Computed values

Task: estimate the PBE0 result for rhombohedral silver tantalate (AgTaO₃) (space group R3c) (r²SCAN-relaxed geometry).
Answer: calculated smallest direct band-gap energy E_g,dir 4.29 eV

Task: estimate the revPBE result for cubic rubidium borohydride (space group F4̄3m).
Answer: C33 17.7 GPa, C44 5.0 GPa and C66 5.0 GPa

Q: What does HSEsol give for Cs2HgSn3Se8 (space group P212121)?
A: The average volume per atom is 33.7 A^3/atom.
As measured, it has a volume of 33.20 Å³/atom (293 K, diffraction).

Task: estimate the RPBE result for α′-NaV₂O₅.
Answer: average volume per atom 13.9 A^3/atom
Experimentally, it has a volume of 12.25 Å³/atom (295 K, diffraction).

Q: What does r²SCAN+rVV10 give for γ-CuI (space group F-43m)?
A: The formation energy is -0.17 eV per atom.
As measured, CuI (F-43m) has a formation enthalpy of -67.8 kJ/mol (marshite, 298 K).

Q: What does r²SCAN+rVV10 give for nantokite (copper(I) chloride)?
A: The static k value is 6.6.
Measurements on it find a static permittivity of 7.9 (γ).

Task: estimate the r²SCAN0 result for monoclinic CsLaP₄O₁₂ (space group P2₁).
Answer: calculated E_g 8.32 eV

Task: estimate the PBE result for alpha-Sn (space group Fd-3m).
Answer: C33 55.2 GPa, C44 26.1 GPa and C66 26.1 GPa
When it is measured, the C44 is 32 GPa (inelastic neutron scattering data).